Crystal, Space group, System, lab value, Functional, Curie temperature from linear-response exchange parameters [K]
Be2MoSi2N5, P3m1, transition: Curie, -, "r2SCAN linear response, Monte Carlo", 181
Sr2CrOsO6, I4/m, transition: Curie, "Sr2CrOsO6 (R-3): Curie temperature = 725 K (roughly, by SQUID magnetometry, on a polycrystal)", "r2SCAN linear response, Monte Carlo", 567
ThMnCuGe2, "P42/mmc, No. 131", transition: Curie, -, "PBE linear response, Monte Carlo", 552
RbCoCrF6, "F-43m, No. 216", transition: Curie, -, "r2SCAN linear response, Monte Carlo", 104
Mn2FeCrO6, "R3, No. 146", transition: Curie, -, "r2SCAN linear response, Monte Carlo", 623
Mn2Ni5Pd, "I4/mmm, No. 139", transition: Curie, -, "PBE linear response, Monte Carlo", 729
CuPdCr4S8, F-43m, -, -, "r2SCAN linear response, Monte Carlo", 419
L10 NiPd, -, transition: Curie, -, "PBE linear response, Monte Carlo", 422